Computed values

With PBE, we obtain for magnesium at the cadmium position (MgCd) in CdLi (space group P-6m2) (1/18 substitution) a cell length a of 3.100 Å, a c of 4.792 Å, an average nearest-neighbor distance at the 12-coordinate dopant site of 3.064 Å and a relative change in volume per atom of -0.147 %. Calculations on phosphorus at the carbon position (PC) in CNbTa (space group C2/m) (+1.5% biaxial strain in the (11-20) plane, 1/8 doping) with PBE yield a cell length a of 5.505 Å, a b lattice parameter of 3.155 Å, a c of 10.09 Å, an average nearest-neighbor distance at the 6-coordinate dopant site of 2.345 Å and a relative change in volume per atom of 1.650 %. With PBE, we obtain for aluminum at the zinc position (AlZn) in sphalerite zinc telluride (doped with 6.25% aluminum) a cell length a of 6.208 Å, an average nearest-neighbor distance at the 4-coordinate dopant site of 2.705 Å and a relative change in volume per atom of 1.419 %. With r2SCAN, we obtain for ilmenite sodium metaantimonate a cell length a of 5.310 Å, a c of 15.86 Å, a density ρ of 4.959 g/cm3, an avg. NN distance r$_{NN}$ of 2.050 Å and a closest atom–atom distance of 1.985 Å. Experimentally, it has a = 5.301, c = 15.932 Å (brizziite) and a density of 4.95 g/cm³ (brizziite, calculated from X-ray cell). Calculations on Cs2O (space group Pnnm) with PBEsol yield a cell length a of 6.379 Å, a b lattice parameter of 7.063 Å, a c of 4.202 Å, a density ρ of 4.943 g/cm3, an avg. NN distance r$_{NN}$ of 2.778 Å and a closest atom–atom distance of 2.778 Å. Measurements on Cs2O (hexagonal, R-3m) find a density of 4.65 g/cm³ (298 K). With PBE, we obtain for ordered In$_{0.25}$Al$_{0.75}$P (space group P3m1) a cell length a of 3.963 Å, a c of 13.04 Å, a density ρ of 2.993 g/cm3, an avg. NN distance r$_{NN}$ of 2.406 Å and a closest atom–atom distance of 2.379 Å. Calculations on gallium at the lead position (GaPb) (site 2 of 3) in O$_{9}$Pb$_{3}$Ti$_{2}$Zr (space group P4mm) (1/6 substitution) with PBEsol yield a cell length a of 3.907 Å, a c of 12.99 Å, an average nearest-neighbor distance at the 4-coordinate dopant site of 2.115 Å and a relative change in volume per atom of 0.644 %. Calculations on tin at the indium position (SnIn) (site 1 of 2) in Al$_{2}$GaIn$_{3}$Sb$_{6}$ (space group P-4m2) (1/6 substitution) with PBE yield a cell length a of 4.567 Å, a c of 19.34 Å, an average nearest-neighbor distance at the 4-coordinate dopant site of 2.907 Å and a relative change in volume per atom of 1.203 %. With PBEsol, we obtain for Ag$_{2}$AlSc (space group Fm-3m) a cell length a of 6.512 Å. In experiments on it, a = 6.564 Å (diffraction). Calculations on Ga substituting for Ge (next to 4 Ge) in SnGe3 (space group P3m1) (1 in 27) with r2SCAN yield a cell length a of 4.148 Å, a c of 6.910 Å, an average nearest-neighbor distance at the 4-coordinate dopant site of 2.483 Å and a relative change in volume per atom of -0.280 %. With rev-vdW-DF2, we obtain for indium at the tungsten position (InW) in ordered W$_{0.5}$Mo$_{0.5}$Te$_{2}$ (space group P-6m2) (1/4 substitution) a cell length a of 3.548 Å, a c of 14.50 Å, an average nearest-neighbor distance at the 6-coordinate dopant site of 2.964 Å and a relative change in volume per atom of 3.891 %. With PBE, we obtain for ordered SnSe$_{0.5}$Te$_{0.5}$ (space group R-3m) a cell length a of 4.400 Å and a c of 21.62 Å. With PBE, we obtain for CdGeS$_{4}$Zn (space group Imma) a cell length a of 7.430 Å, a b lattice parameter of 7.470 Å, a c of 10.52 Å, a density ρ of 4.307 g/cm3, an avg. NN distance r$_{NN}$ of 2.455 Å and an average distance from Ge to its 6 nearest neighbors of 2.472 Å. Calculations on germanium at the aluminum position (GeAl) in Al$_{2}$MnTe$_{4}$ (space group I-42m) (1/8 substitution) with PBE yield a cell length a of 6.007 Å, a c of 12.54 Å, an average nearest-neighbor distance at the 4-coordinate dopant site of 2.771 Å and a relative change in volume per atom of 0.472 %. Calculations on selenium at the phosphorus position (SeP) in GaLi$_{2}$PTe (space group P4/mmm) (1/5 substitution) with PBEsol yield a cell length a of 3.613 Å, a c of 7.606 Å, an average nearest-neighbor distance at the 6-coordinate dopant site of 2.619 Å and a relative change in volume per atom of 1.364 %. Calculations on Ba$_{2}$Sn (space group Pnma) with PBEsol yield a cell length a of 8.544 Å, a b lattice parameter of 5.585 Å, a c of 10.55 Å, a density ρ of 5.190 g/cm3, an avg. NN distance r$_{NN}$ of 3.477 Å and a closest atom–atom distance of 3.430 Å.